Computed values

| Compound | Space group | System | Functional | Volume [Å³ per atom] | experimental value |
|---|---|---|---|---|---|
| Cs3TeO4F | #215 | biaxial ε∥ = +1.5%, (111) plane | DFT-PBEsol | 26.1 | - |
| SrBiBS4 | #12 | biaxial ε∥ = +1.2%, (100) plane | DFT-r2SCAN | 24.1 | - |
| MgPdO3 | #182 | - | SCAN+rVV10 | 10.9 | - |
| Pt5Au | #123 | - | DFT-PBEsol | 15.3 | - |
| CaFeOS | #36 | - | r²SCAN+rVV10 | 16.8 | CaFeOS (P63mc): volume = 17.29 Å³/atom (293 K, diffraction) |
| Pd2Cu2InSn | #107 | biaxial ε∥ = -0.8%, (110) plane | PET-OMAD-S (machine-learned potential) | 16.1 | - |
| W3Ir | #223 | - | DFT (LDA) | 15.1 | - |
| CaAgAuIn | #216 | - | optB88-vdW | 21.7 | - |
| Cu2MnGeS4 | #82 | - | DFT-PBEsol | 18.4 | - |
| Ca2STe | R-3m | - | DFT-HSE06 | 27.6 | - |
| AuZnGaSe3 | #8 | - | PET-MAD-S 1.6 (machine-learned potential) | 24.0 | - |
| TiHg | #51 | - | MACE-MPA-0 (machine-learned potential) | 18.7 | TiHg (P4/mmm): volume = 18.29 Å³/atom (diffraction) |
| PtClBr3 | Cc | - | r²SCAN+D3(BJ) | 27.0 | - |
| Al5InAs6 | #162 | - | PET-OMat-S (machine-learned potential) | 19.6 | - |
| GeC | #166 | biaxial ε∥ = +1.5%, (10-10) plane | DFT-r2SCAN | 12.7 | - |
| ZrNbCN | #123 | - | WC | 11.5 | - |
| Au6Pd | #123 | - | DFT-HSE06 | 18.6 | - |
| rock salt NaBr | #225 | under 1.5 GPa | DFT-r2SCAN | 24.4 | NaBr (Fm-3m) at ambient pressure: volume = 26.65 Å³/atom (305 K, diffraction) |
| In3AlSb3As | #25 | - | vdW-DF3-opt1 | 31.7 | - |
| MnFe | #65 | - | PET-OMat-S (machine-learned potential) | 11.2 | - |
| BaMgSe2 | #63 | - | DFT-HSE06 | 29.8 | - |
| ZnPbF6 | #148 | ε_[1-100] = +1%, uniaxial | DFT-r2SCAN | 13.9 | unstrained ZnPbF6 (R-3): volume = 13.86 Å³/atom (diffraction) |
| α-GeTe | #160 | under 2 GPa | TPSS | 25.5 | GeTe (Fm-3m) at ambient pressure: volume = 27.27 Å³/atom (diffraction) |
| MgHfAu2Si2 | #187 | - | DFT-r2SCAN | 17.3 | - |
| Sc2Al | #139 | - | DFT (LDA) | 19.9 | - |
| MgZn2S3 | #119 | under 1 GPa | PBEsol+D3 | 19.5 | - |
| Y3Ir2Pd | P4/mmm | - | DFT-r2SCAN | 20.4 | - |
| BaMg2S3 | Immm | - | DFT-HSE06 | 23.0 | - |
| chalcopyrite AgAlSe2 | #122 | ε_[001] = +2%, uniaxial | PET-OMat-S (machine-learned potential) | 25.4 | unstrained AgAlSe2 (I-42d): volume = 23.83 Å³/atom (diffraction) |
| ε-TiO | - | biaxial ε∥ = +3%, (0001) plane | GFN1-xTB (tight binding) | 10.5 | unstrained TiO (Fm-3m): volume = 9.11 Å³/atom (diffraction) |
| TiSnS4 | #17 | - | DFT-PBEsol | 25.5 | - |
| ScBiO3 | #9 | biaxial ε∥ = -1.5%, (100) plane | DFT-r2SCAN | 13.5 | unstrained ScBiO3 (C2): volume = 13.73 Å³/atom (diffraction) |